Computed values

formula	symmetry	case	functional	remark	result	experiment
WNb2TiN4	P3m1	-	SCAN+rVV10	-	atomic volume 10 Å^3/atom	-
CoFe2	I4/mmm	at 4 GPa	OFR2	-	average DOS within approximately ±0.2 eV of the Fermi level 0.480 states/eV per atom; mean Fermi velocity ⟨v_F⟩ 4.722 10⁵ m/s; spin polarisation of the electronic states near the Fermi level -42.38 %; maximum site-projected spin moment 2.661 μB	-
Co5NiTi	P4/mmm	-	PET-OMat-S (machine-learned potential)	-	E_form 0.1 eV/atom	-
SnCuAg2S4	I-4	-	DFT-PBEsol	-	atomic volume 21 Å^3/atom	-
A15 V3Ge	Pm-3n	+2.4% uniaxial strain along [110], other dimensions held	HISS	-	average DOS within approximately ±0.2 eV of the Fermi level 0.742 states/eV per atom; energy relative to the unstrained structure 7.101 meV per atom; uniaxial stress (tension positive) 7.406 GPa	-
SnGaKSeS3	P1	on the lattice of KGaGeSeS3	AM05	-	theoretical minimum direct energy gap 2.153 eV	-
FeVSb	P63/mmc	+3% uniaxial strain along [1-100], other dimensions held	optB86b-vdW	doubtful	total magnetic moment per atom 0.2 Bohr magnetons per atom	-
SrGeNb2O8	C2/m	-	DFT-HSE06	-	lowest zone-centre optic mode frequency (negative when imaginary) 70.74 1/cm	-
FeMn2Ge3	Cmmm	-	DFT-r2SCAN	-	atomic volume 15 Å^3/atom	-
NiLa2O2	I4/mmm	-	DFT-PBEsol	doubtful: the cell is unstable against strain in DFT	elastic stiffness constant C11 179.7 GPa; elastic stiffness constant C12 73.90 GPa; elastic stiffness constant C13 133.3 GPa; elastic stiffness constant C33 -58.26 GPa; elastic stiffness constant C44 32.48 GPa	-
In2ScN3	P-3m1	-1% biaxial strain in the (0001) plane	DFT-HSE06	-	theoretical minimum direct energy gap 2.272 eV	-
A15 Ta	-	-	DFT-PBEsol	-	atomic volume 18 Å^3/atom	Ta (P-421m): volume 18.44 Å³/atom (295 K, diffraction)
IrPSe	Pmn21	-	DFT-PBEsol	-	atomic volume 17 Å^3/atom	-
ordered YTe1.25Se0.75	Fmm2	-	PET-MAD-S 1.6 (machine-learned potential)	-	Debye temperature from elastic wave velocities 210.9 K	-
ZnCaOTe	P63mc	on the lattice of SrZnOTe	DD-RSH-CAM	-	theoretical bandgap energy 2.8 eV	-
AlIn3N2SbP	Cm	-	PET-OMAD-S (machine-learned potential)	doubtful: the cell and its end members may not have kept one structure	enthalpy of mixing ΔH_mix from the Cm end members In3AlN2P2 and In3AlN2Sb2 25.30 meV per atom	-
Cu4NiTa	F-43m	on the lattice of TaPtCu4	HISS	-	theoretical bandgap energy 0.0 eV	-
Ba3NF3	Pm-3m	-	DFT-r2SCAN	-	conduction-band effective mass 0.51 m_0	-
ordered Ga0.25Al0.75As	P-43m	+1.5% biaxial strain in the (001) plane	DFT-PBEsol	-	energy relative to the unstrained structure 3.318 meV per atom; mean in-plane stress σ_∥ (positive = tensile) 1.548 GPa	-
ZnBeMgSe3	P3m1	+3.6% shear strain between [1-100] and [0001]	DFT-r2SCAN	-	static ε_r 8	-
CdCu2SiSTeSe2	Cm	-	optB86b-vdW	doubtful	hole effective mass (harmonic mean over directions) 0.231 m_0	-
Al2B2P3Sb	R3m	-	DFT-PBEsol	-	lowest zone-centre optic mode frequency (negative when imaginary) 74.84 1/cm	-
AuRu2Ti3	P4/mmm	-	DFT-r2SCAN	-	average DOS within approximately ±0.2 eV of the Fermi level 0.736 states/eV per atom; direction-averaged Drude plasma frequency 4.061 eV; in-plane Drude plasma frequency 4.367 eV; free-carrier plasma energy in the c direction 3.364 eV; orientation-averaged ρλ product 12.18 10⁻¹⁶ Ω m²; basal-plane ρλ 11.03 10⁻¹⁶ Ω m²	-
WZnO4	P2/c	+1.2% uniaxial strain along [001]	DFT-PBEsol	-	lowest zone-centre optic mode frequency (negative when imaginary) 86.51 1/cm; average high-frequency dielectric constant 5.448; polarization-averaged long-wavelength refractive index 2.334	unstrained WZnO4 (P2/c): refractive index 2.2
GaHf2O	R3m	-	HISS	-	atomic volume 15 Å^3/atom	-
Sn2CdO2Cl2	C2/m	-	r2SCAN+rVV10	-	hole effective mass (harmonic mean over directions) 1.167 m_0	-
Bi4Te3	R-3m	-	rVV10	-	theoretical bandgap energy 0.0 eV	-
Zr2MoN	Immm	-	DFT-PBEsol	-	E_form -0.7 eV/atom	-
CaMg6Y	P4/mmm	-	SCAN+rVV10	-	average DOS within approximately ±0.2 eV of the Fermi level 0.682 states/eV per atom	-
PdCoO2	R-3m	on the lattice of RhPdO2	DFT-PBEsol	-	average DOS within approximately ±0.2 eV of the Fermi level 0.334 states/eV per atom; mean Fermi velocity ⟨v_F⟩ 2.932 10⁵ m/s; direction-averaged Drude plasma frequency 2.930 eV; in-plane Drude plasma frequency 3.542 eV; orientation-averaged ρλ product 22.71 10⁻¹⁶ Ω m²; basal-plane ρλ 16.42 10⁻¹⁶ Ω m²	PdCoO2 (R-3m): plasma energy 4.13 eV (in the basal plane, at 295 K, from the optical conductivity, on a single crystal); unstrained PdCoO2 (R-3m): plasma energy 4.09 eV (single crystal, in the basal plane, Drude fit to the optical conductivity)
PbSnGe3Si3	Pm	-	SevenNet-0 (machine-learned potential)	-	E_form 0.2 eV/atom	-
Ga2AlBP4	R3m	-2.25% biaxial strain in the (11-20) plane, other dimensions held	HSE12s	-	theoretical bandgap energy 1.5 eV	-